First-principles data

With r2SCAN+rVV10, we obtain for Cs2ThI6 in Fm-3m a calculated E_gap of 3.42 eV.
When RbZn4As3 (P4/mmm) is measured, the band gap is 0.58 eV (polycrystal, Arrhenius fit of intrinsic resistivity above 595 K). With HSE06, we obtain for RbZn4As3 in P4/mmm a calculated E_gap of 0.64 eV.
With HSE06, we obtain for Cs3Pb2F7 in Pc a calculated E_gap of 4.95 eV.
With G0W0 with spin-orbit coupling, we obtain for Rb2ZrS3 in Cmcm a calculated E_gap of 3.35 eV.
Calculations on ZrGaAl2 in I4/mmm with r2SCAN yield a calculated E_gap of 0.00 eV.
With HSE06, we obtain for LiCu3O2 in Ibam a calculated E_gap of 2.01 eV.
With DD-r2SCANH with spin-orbit coupling, we obtain for orthorhombic Bi2SiO5 in Cmc2_1 a calculated E_gap of 4.49 eV.
With r2SCAN+D4, we obtain for SbOF in Pbcm a calculated E_gap of 3.90 eV.
With r2SCAN, we obtain for ErBO3 in R-3c (remark: 4f levels left out) a calculated E_gap of 5.98 eV.
With r2SCAN+rVV10, we obtain for Ba2SrUO6 in R-3 a calculated E_gap of 2.53 eV.
With r2SCAN, we obtain for Ba2BiSbO6 in R-3 a calculated E_gap of 2.34 eV.
With DD-r2SCANH with spin-orbit coupling, we obtain for YSc2Se3I3 in Pmmn a calculated E_gap of 2.77 eV.
Measurements on GaSe (R3m) find a band gap of 2.0 eV. Calculations on gamma-GaSe in R3m with vdW-DF-cx yield a calculated E_gap of 0.79 eV.
With PBEsol, we obtain for La2YTh in P4/mmm a calculated E_gap of 0.00 eV.
With HSE06, we obtain for Ac2ZnO4 in I4/mmm a calculated E_gap of 1.79 eV.
Calculations on RhInSn in F-43m with r2SCAN yield a calculated E_gap of 0.00 eV.
As measured, ThAsSe (P4/nmm) has a band gap of 0 eV (metallic, no gap). Calculations on ThAsSe in P4/nmm with r2SCAN+rVV10 yield a calculated E_gap of 0.00 eV.
Calculations on BaGa6 in P4/mmm with r2SCAN yield a calculated E_gap of 0.00 eV.
With r2SCAN, we obtain for LaCd3InSe5 in P3m1 a calculated E_gap of 0.65 eV.
Calculations on Bi2HgSe2Br4 in C2/m with HSE06 yield a calculated E_gap of 2.28 eV.
Calculations on SrAl2SiO6 in Cmcm with r2SCAN yield a calculated E_gap of 5.24 eV.
Calculations on Na2PtO2 in Immm with HSE06 yield a calculated E_gap of 3.08 eV.
Calculations on CsGeICl2 in Cm with DD-r2SCANH with spin-orbit coupling yield a calculated E_gap of 1.75 eV.
With HSE06, we obtain for CsPdTlP2 in Cmcm a calculated E_gap of 1.03 eV.